In experiments on BaZrO3 (Pm-3m), the volume is 14.73 Å³/atom (diffraction). GGA-PBE predicts that cubic perovskite BZO (initially R3m) has a V/N of 15.3 A^3/atom. Measurements on NiSi (Pnma) find a = 5.15, b = 3.35, c = 5.6 Å (powder, X-ray diffraction, on the paper's own axes). Measurements on unstrained NiSi (Pnma) find a density of 5.99 g/cm³. GGA-PBE predicts that MnP-type nickel monosilicide ([001] axis strained uniaxially by +1.2%) has a unit cell dimension a of 5.192 Å, a cell length b of 3.325 Å, a c-axis lattice parameter of 5.686 Å, a mass per unit volume of 5.872 g/cc, a mean NN distance of 2.289 Å and a shortest Ni–neighbor distance in the first coordination shell of 2.289 Å. GGA-PBE gives MoCr3O8 (molybdenum chromium oxide) in Cmmm (at 3 GPa) a unit cell dimension a of 6.355 Å, a cell length b of 6.458 Å, a c-axis lattice parameter of 5.906 Å, a mass per unit volume of 5.206 g/cc, a mean NN distance of 1.924 Å and a shortest O–neighbor distance in the first coordination shell of 1.909 Å. PET-MAD-S 1.6 (machine-learned potential) gives Au4N3Cl3 in C2 (remark: without LO-TO splitting) a highest phonon wavenumber at q = 0 (without LO–TO splitting) of 646 1/cm. GLLB-SC predicts that a sheet of SnGeSe2 has a computed band gap Eg of 1.45 eV. PET-OMAD-S (machine-learned potential) predicts that Cd4S2SeTe in R3m has a min. optical phonon freq. at Γ (imag. as negative) of 26.74 1/cm. rSCAN predicts that intermetallic MoFePt2 in Pmmm has a DOS within ~0.4 eV of EF of 0.707 states/eV per atom and a maximum spin magnetic moment on a single atom of 3.084 Bohr magnetons. r²SCAN+rVV10 gives Ti4Al2CN in P-3m1 a DOS within ~0.2 eV of EF of 0.426 states/eV per atom.